Computed values

Ag2ScTi in Pmma, orthorhombic, on the lattice of ScTiPt2 by DFT-PBEsol -> calculated VBM–CBM gap 0.00 eV
CoGe4Mn2RuY2 in C222, orthorhombic by DFT-HSE06 -> calculated VBM–CBM gap 0.00 eV
AuLaSSrTe2 in Cmcm, orthorhombic, +1.6% biaxial strain in the (001) plane, other dimensions held by HISS -> calculated VBM–CBM gap 1.71 eV
Cl4FLi5 in R-3m, rhombohedral by DFT-HSE06 -> calculated VBM–CBM gap 7.01 eV
RuSi2V5 in P-4m2, tetragonal by r²SCAN+SOC -> calculated VBM–CBM gap 0.00 eV
AuCuSn in I4/mmm, tetragonal, +0.5% biaxial strain in the (001) plane by DFT-PBEsol -> calculated VBM–CBM gap 0.00 eV
AlTaW in Fmm2, orthorhombic by HISS -> calculated VBM–CBM gap 0.00 eV
ZnAs in Pbca, -2.4% uniaxial strain along [010], other dimensions held by HSE12s -> calculated VBM–CBM gap 0.97 eV; vs experiment: unstrained ZnAs (Pbca): band gap = 0.9 eV (diffuse reflectance)
LiPRuZr in F-43m, cubic by SCAN+rVV10 -> calculated VBM–CBM gap 1.31 eV
V in P6/mmm by PBEsol+SOC -> calculated VBM–CBM gap 0.00 eV; vs experiment: V (Im-3m): band gap = 0 eV (a metal, no gap)
Be3HgS2Se2 in Pmm2, orthorhombic, -0.8% biaxial strain in the (001) plane by LAK -> calculated VBM–CBM gap 1.79 eV
H4Lu4S2SeTe in C2/m, monoclinic by DD-r²SCANH -> calculated VBM–CBM gap 2.94 eV
NbWS4 in P2/m by DFT-HSE06 -> calculated VBM–CBM gap 0.00 eV
Hg3ZnTe4 in Pm, -3.6% uniaxial strain along [100], other dimensions held by DFT-HSE06 -> calculated VBM–CBM gap 0.59 eV
tantalum diphosphide (TaP2) in P6/mmm, hexagonal by DFT-r2SCAN -> calculated VBM–CBM gap 0.00 eV
N2NbZr in Pmmn, orthorhombic by rSCAN -> calculated VBM–CBM gap 0.00 eV
IrMoO6Ru in P3m1, trigonal, -0.5% biaxial strain in the (0001) plane by mBEEF -> calculated VBM–CBM gap 0.00 eV
Ti3Au2 in I4/mmm by DFT-r2SCAN -> calculated VBM–CBM gap 0.00 eV
AuBrCs2 in R-3m, rhombohedral by DFT-HSE06 -> calculated VBM–CBM gap 3.42 eV
In3Ga3S3TeSe2 in P31m by HSE06+D3(BJ) -> calculated VBM–CBM gap 1.15 eV
BaCdSn in P6_3/mmc, hexagonal by mBEEF -> calculated VBM–CBM gap 0.00 eV
AuMoPt2 in P4/mmm, tetragonal, on the lattice of MoPt2Cu by HSE12s -> calculated VBM–CBM gap 0.00 eV
As4NiZr2 in P-4m2, tetragonal by DFT-r2SCAN -> calculated VBM–CBM gap 0.00 eV
MgInBi in F-43m by DFT-HSE06 (remark: doubtful: the gap is so narrow that the bands may be crossed or inverted) -> calculated VBM–CBM gap 0.02 eV
Co6TaV in Cmmm, orthorhombic by DFT-r2SCAN (remark: doubtful) -> calculated VBM–CBM gap 0.00 eV
beta-germanium nitride, at 5 GPa by DFT-HSE06 -> calculated VBM–CBM gap 4.11 eV
Cu2S2SiTe in Imm2, orthorhombic by DFT-PBEsol -> calculated VBM–CBM gap 0.58 eV
Pd3Ta in P6_3/mmc, hexagonal by DFT-HSE06 -> calculated VBM–CBM gap 0.00 eV
platinum disulfide (PtS2) in R-3m, rhombohedral by r²SCAN+D3(BJ) -> calculated VBM–CBM gap 0.96 eV; vs experiment: PtS2 (P-3m1): band gap = 0.95 eV
ordered Cs1.5Rb0.5PdTe2 in C2, monoclinic by revPBE0 -> calculated VBM–CBM gap 1.93 eV
Zr2P2O in C2/m, -3% biaxial strain in the (100) plane, other dimensions held by HISS+SOC -> calculated VBM–CBM gap 0.00 eV
Cd3Sc3As3Se2S in Cm by DD-PBE0 -> calculated VBM–CBM gap 2.35 eV